Calculated properties

DFT-PBEsol run on CsCl-type RuAl finished: second-order elastic constant C44 = 135.3 GPa, VRH Poisson's ratio = 0.276, v_L (polycrystal) = 6.801 km/s, polycrystalline transverse sound velocity = 3.780 km/s, Debye temperature from elastic constants = 530.0 K; vs measured: Poisson's ratio = 0.28 (polycrystal, experimental column of Table 8)
EAM (force field) run on Co3Ni2Ag in P-3m1 finished: second-order elastic constant C44 = 36.14 GPa, VRH Poisson's ratio = 0.351, v_L (polycrystal) = 4.748 km/s, polycrystalline transverse sound velocity = 2.277 km/s, Debye temperature from elastic constants = 330.3 K
vdW-DF-C09 run on L12 Ni3Pt in Pm-3m finished: second-order elastic constant C44 = 154.0 GPa, maximum spin magnetic moment on a single atom = 0.674 Bohr magnetons
MACE-MPA-0 (machine-learned potential) run on trigonal Zr5NbC3N3 in P3m1 finished: second-order elastic constant C44 = 171.1 GPa
DFT-r2SCAN run on trigonal InBNP in P3m1 finished: second-order elastic constant C44 = 51.78 GPa
DFT-PBEsol run on tetragonal KTi2CP in P4mm finished: second-order elastic constant C44 = 1.36 GPa
SevenNet-l3i5 (machine-learned potential) run on trigonal Hf3W3Si2C4 in P3m1 finished: second-order elastic constant C44 = 113.0 GPa, VRH Poisson's ratio = 0.346, v_L (polycrystal) = 5.059 km/s, polycrystalline transverse sound velocity = 2.455 km/s, Debye temperature from elastic constants = 346.1 K
PET-OMat-S (machine-learned potential) run on tetragonal Rb5Cd2As3 in I4/mmm finished: second-order elastic constant C44 = 11.87 GPa, VRH Poisson's ratio = 0.262, v_L (polycrystal) = 2.775 km/s, polycrystalline transverse sound velocity = 1.575 km/s, Debye temperature from elastic constants = 159.7 K
MACE-MPA-0 (machine-learned potential) run on NaBiO2 in R-3m finished: second-order elastic constant C44 = 22.33 GPa, VRH Poisson's ratio = 0.282, v_L (polycrystal) = 3.826 km/s, polycrystalline transverse sound velocity = 2.107 km/s, Debye temperature from elastic constants = 279.2 K
DFT (LDA) run on rhombohedral Al2NP in R3m finished: second-order elastic constant C44 = 54.13 GPa, VRH Poisson's ratio = 0.280, Vickers hardness predicted by an empirical model = 9.041 GPa, v_L (polycrystal) = 8.338 km/s, polycrystalline transverse sound velocity = 4.612 km/s, Debye temperature from elastic constants = 626.0 K
DFT (LDA) run on simple cubic Bi finished: second-order elastic constant C44 = 6.55 GPa, VRH Poisson's ratio = 0.336; vs measured: Bi (R-3m): Poisson's ratio = 0.33 (293 K, isotropic solid)
DFT-PBEsol run on B2 NiGa finished: second-order elastic constant C44 = 95.65 GPa, VRH Poisson's ratio = 0.374